Simulation summary

[r²SCAN+U] SrCa3Mn8O16 [P21/m]: volume = 11 Å³/atom
[vdW-DF3-opt2] tungsten sulfide WS₂ [P6̄2c]: volume = 19 Å³/atom [lab value: WS2 (R3m): volume 17.74 Å³/atom (diffraction)]
[r²SCAN+rVV10] LiPtBi [P63/mmc], (11-24) surface: surface energy per unit area = 0.8 J/m2
[r2SCAN] rubidium vanadium oxide RbVO₂ [R3̄m]: maximum local magnetic moment = 1.54 μ_B, spontaneous magnetization = 0.00 T, lowest energy among non-FM spin configurations, referenced to FM = -4 meV per magnetic atom
[r2SCAN] copper nickel indium telluride Cu₈NiIn₇Te₁₆ [P4̄]: net magnetization = 0.0 Bohr magnetons per atom
[r²SCAN+rVV10] Ba₆Mg₂Sb₂Te₅ [R3̄m]: modulus of rigidity (G) = 21 GPa, E = 53 GPa
[r²SCAN+U+rVV10] NiV2F12 [R-3] (remark: the magnetic order is undecided): net magnetization = 0.0 Bohr magnetons per atom
[HSE06] Li₂Sr₃(O₂)₄ [C2/m]: net magnetization = 0.0 Bohr magnetons per atom
[r2SCAN] thulium indium silicide Tm₂InSi₂ [P4/mbm], (310) surface plane: work function Φ = 3.6 eV
[r2SCAN] Cu₃AuGaAl₃O₈ [R3̄m]: enthalpy of formation = -2.0 eV/atom
[GW (G0W0 from r²SCAN)] calcium aluminum oxide CaAl₂O₄ [Fd3̄m]: calculated band gap Eg = 7.2 eV
[r2SCAN] barium lead oxide BaPbO₂ [P2₁/c]: volume = 22 Å³/atom